We ran TASK on Dy2O3 [Pbcn] (remark: 4f levels left out) and found that its calculated TASK lowest direct band gap minus fundamental band gap is 0.00 eV. When the (10$\bar{1}$4) surface of LaTaN$_2$ (lanthanum tantalum nitride) [R$\bar{3}$m] is calculated with r²SCAN, the surface formation energy is 1.10 J/m². When Ba4La2Fe3GaO12F2 [P4mm] is calculated with r²SCAN+U, the bulk modulus B$_0$ is 122 GPa. We ran r²SCAN on HfV$_2$ intermetallic [P6$_3$/mmc] and found that its volume is 16.7 Å³ per atom. In experiments on HfV2 (Fd-3m), the volume is 16.54 Å³/atom (diffraction).